## ZrAuGa (space group F-43m)
HSE06 results
calculated band gap: 0.9 eV

## Sc4PtIr3 (space group I4/mmm)
vdW-DF results
density of states N(E) averaged over approximately EF ± 0.2 eV: 0.377 states/eV per atom

## SrYGa (space group P4/nmm)
r2SCAN results
density of states N(E) averaged over approximately EF ± 0.2 eV: 0.309 states/eV per atom

## ordered Ti0.5Hf0.5S0.5Se1.5 (space group P3m1)
rVV10 results
remark: without LO-TO splitting
highest phonon wavenumber at q = 0 (without LO–TO splitting): 305 cm⁻¹

## ordered AlP0.4As0.2Sb0.4 (space group R3m), -2% (0001) biaxial strain
HSE06 results
calculated minimum direct band gap: 1.238 eV
strain energy Es: 9.765 meV per atom
average in-plane stress (tensile positive): -3.279 GPa

## ordered Si0.5Ge0.5 (space group Imm2), at 2 gigapascals
r2SCAN results
mean atomic volume: 22 Å³ per atom

## ordered CuIn0.5Al0.5O2 (space group P2/m)
PBEsol results
remark: without LO-TO splitting
highest phonon wavenumber at q = 0 (without LO–TO splitting): 702 cm⁻¹

## IrZnIn2 (space group P63/mmc)
HSE06 results
E_form: -0.3 eV atom⁻¹

## SrBi2O4 (space group R-3m)
DD-r2SCANH results
calculated band gap: 3.9 eV

## anatase TiO2 (space group I41/amd), uniaxial [001] strain of +1.6%, laterally clamped
r2SCAN results
remark: without LO-TO splitting
highest phonon wavenumber at q = 0 (without LO–TO splitting): 624 cm⁻¹
expt.: unstrained TiO2 (anatase, I41/amd): highest zone-centre phonon = 639 cm⁻¹ (powder, Raman)

## GaS (space group C2/m)
rVV10 results
lowest q = 0 optical phonon frequency ν_opt (minus sign if imaginary): 64.13 cm⁻¹

## RhCu4Al5 (space group P4/mmm)
LDA results
remark: doubtful: it includes the strain energy of another functional's geometry
E_form: -0.4 eV atom⁻¹

## LT-ZrMo2O8, -0.8% (001) biaxial strain
PBEsol results
lowest q = 0 optical phonon frequency ν_opt (minus sign if imaginary): 18.98 cm⁻¹
relative permittivity εr (electronic contribution, averaged over directions): 3.777
polarization-averaged long-wavelength refractive index: 1.944

## Cs2OsO2F4 (space group C2/m), uniaxial [001] strain of +1.2%
r2SCAN results
calculated minimum direct band gap: 1.648 eV

## MgTlBiCl6 (space group P312), +1.2% (11-20) biaxial strain
r2SCAN results
lowest q = 0 optical phonon frequency ν_opt (minus sign if imaginary): 29.19 cm⁻¹
relative permittivity εr (electronic contribution, averaged over directions): 3.239
polarization-averaged long-wavelength refractive index: 1.800

## InGa3NP2As (space group Pmm2), +3% (001) biaxial strain
PBEsol results
lowest q = 0 optical phonon frequency ν_opt (minus sign if imaginary): 75.69 cm⁻¹